First-principles data

La2Sb (I4/mmm), +2.4% biaxial strain in the (001) plane by PET-OMat-S (machine-learned potential) => volume per atom 34 Å³/atom [experiment: unstrained La2Sb (I4/mmm): volume = 32.32 Å³/atom (diffraction)]
AgAlSe2 (P-4m2) by PET-OMat-S (machine-learned potential) => volume per atom 25 Å³/atom [experiment: AgAlSe2 (I-42d): volume = 23.83 Å³/atom (diffraction)]
Al2V5C3 (#166) by PET-OMat-S (machine-learned potential) => volume per atom 11 Å³/atom
VBaO3 (#11) by BEEF-vdW => volume per atom 18 Å³/atom
Cr2Hf3C4N (#160) by DFT (r2SCAN) (remark: doubtful) => volume per atom 11 Å³/atom
Ga3InBP5 (#160), (11-20) plane strained biaxially by -1.5% by MACE-MPA-0 (machine-learned potential) => volume per atom 20 Å³/atom
Ni3Co4Pt (#156) by DFT (r2SCAN) => volume per atom 11 Å³/atom
Ni3ScB2 (#191) by DFT (r2SCAN) => volume per atom 10 Å³/atom